Computed values

When Ti5CuAl4 (P4/mmm, #123) is calculated with EAM (force field), the volume is 16.8 Å³/atom. When Fe2PtPdNi4 (P4/mmm) is calculated with HSE, the density of states within about 0.2 eV of the Fermi level is 0.259 states/eV per atom, the spin polarisation near the Fermi level is -49.52 % and the largest spin moment on one atom is 3.615 μB. When CsKSe (P4/nmm, #129) is calculated with rMS-RPBEl, the onset of strong absorption (10 per μm) is 3.484 eV, the reflectance at 589 nm is 11.34 %, the refractive index at 589 nm is 2.015, the extinction coefficient at 589 nm is 0.000, the refractive index at 193 nm is 1.149 and the extinction coefficient at 193 nm is 0.971. We ran r²SCAN on Ca4H6BrCl (C2/m, #12) (remark: doubtful) and found that its electron effective mass is 0.60 m_e. When MoW8 (I4/mmm) is calculated with r²SCAN, the volume is 15.9 Å³/atom. We ran r²SCAN on AuPbBi (P3m1, #156) (+2% biaxial strain in the (0001) plane) and found that its strain normal to the (0001) plane is -2.321 %. We ran DFT-LDA on Ba6Ni5O15 (R32, #155) and found that its largest spin moment on one atom is 1.438 μB. When HfTe5 (Cmcm, #63) (-1.5% uniaxial strain along [100]) is calculated with SCAN+rVV10, the volume is 32.9 Å³/atom. As measured, unstrained HfTe5 (Cmcm) has a volume of 32.95 Å³/atom (diffraction). When InSb (+1.6% biaxial strain in the (110) plane) is calculated with DFT-LDA, the volume is 34.4 Å³/atom. Measurements on unstrained InSb (F-43m) find a volume of 34.12 Å³/atom (diffraction). We ran HSE on Ag2MgSnSTe3 (Cc, #9) and found that its volume is 31.0 Å³/atom. When O (P42/mnm, #136) is calculated with r²SCAN+SOC, the largest spin moment on one atom is 0.834 μB and the largest orbital moment on one atom, in size is 0.001 μB. When NaInGeS4 (I-4, #82) is calculated with r²SCAN+D3(BJ), the computed band gap is 3.06 eV. When HfZrNi2Au2Al2 (P3m1) is calculated with r²SCAN, the volume is 16.3 Å³/atom. We ran PET-OMat-S (machine-learned potential) on Nb5MnIr4 (P4/mmm) and found that its lowest optical phonon at the zone centre (negative if imaginary) is 31.34 cm⁻¹. When Ga4N2AsSb (P-4m2) is calculated with MS-B86bl, the volume is 18.0 Å³/atom. We ran r²SCAN on Co9AgCu2 (P-1, #2) (-1.5% biaxial strain in the (001) plane) and found that its magnetic moment is 1.39 μB/atom. We ran HSE on TlBiSTe (R3m, #160) (on the lattice of KBiSTe) and found that its computed smallest direct gap is 1.061 eV. We ran WC on Ni2GeSi (Pmc21, #26) (remark: doubtful: the k-mesh, or the interpolation on it, may be too coarse) and found that its density of states within about 0.2 eV of the Fermi level is 0.296 states/eV per atom. When Cd6LaSc (P4/mmm) (+1.6% biaxial strain in the (001) plane, other dimensions held) is calculated with r²SCAN, the density of states within about 0.2 eV of the Fermi level is 0.393 states/eV per atom, the energy relative to the unstrained cell is 3.767 meV/atom and the mean in-plane stress, positive in tension is 1.947 GPa. We ran OFR2 on Cs2HfClBr5 (I4mm, #107) and found that its formation energy is -2.01 eV/atom. When Ta2Au2C (R-3m, #166) is calculated with HSE, the density of states within about 0.2 eV of the Fermi level is 0.312 states/eV per atom, the shear modulus (Hill average) is 61.28 GPa, the Young's modulus (Hill average) is 166.9 GPa, the elastic constant C11 is 269.3 GPa, the elastic constant C12 is 162.7 GPa and the elastic constant C13 is 161.3 GPa. We ran PET-OMat-S (machine-learned potential) on SrMn2Te3 (P-3m1, #164) (remark: not the ground state) and found that its elastic constant C44 is 23.12 GPa, its Poisson's ratio (Hill average) is 0.280, its longitudinal speed of sound in a polycrystal is 3.518 km/s, its transverse speed of sound in a polycrystal is 1.945 km/s and its elastic Debye temperature is 210.7 K. When rock-salt HfN (Fm-3m) (-1.2% uniaxial strain along [111]) is calculated with GGA-PBEsol, the volume is 11.4 Å³/atom. In the lab, unstrained HfN (Fm-3m) shows a volume of 11.53 Å³/atom (diffraction). When Ni2Si3Ge (Pn-3m) is calculated with r²SCAN, the density is 5.578 g/cm³, the mean distance to the nearest neighbour is 2.367 Å, the lattice constant a is 5.466 Å and the mean distance from the Ni site to its 8 nearest neighbours is 2.367 Å. When WTiSi2C4 (P3m1, #156) (P3m1 order with 40% unlike pairs) is calculated with MS-B86bl, the computed band gap is 0.00 eV. When Pb4SnSe5 (R-3m, #166) (at 1.5 GPa) is calculated with WC (remark: doubtful: the gap is so narrow that the bands may be crossed or inverted), the computed smallest direct gap is 0.090 eV. When CaLuSeS (P4mm, #99) is calculated with SevenNet-0 (machine-learned potential), the bulk modulus is 69 GPa. We ran DSH on AlSeF (C2/m, #12) and found that its computed smallest direct gap is 5.504 eV. When C (C2/m, #12) (+0.5% uniaxial strain along [100]) is calculated with r²SCAN, the hole mass (harmonic mean over directions) is 0.499 m_e, the energy relative to the unstrained cell is 0.501 meV/atom and the uniaxial stress, positive in tension is 5.693 GPa. Experiment gives unstrained C (diamond, Fd-3m) a hole mass of 0.75 m_e (298 K). We ran r²SCAN on TiVMo2O6 (R3, #146) (-1% uniaxial strain along [0001]) and found that its density of states within about 0.2 eV of the Fermi level is 0.542 states/eV per atom and its uniaxial stress, positive in tension is -0.218 GPa. We ran PET-OMat-S (machine-learned potential) on CdZr3C2 (P63/mmc, #194) and found that its volume is 16.7 Å³/atom. When SiGe (P-6m2, #187) (-1.5% biaxial strain in the (10-10) plane) is calculated with GW (G0W0@r²SCAN), the computed smallest direct gap is 1.314 eV.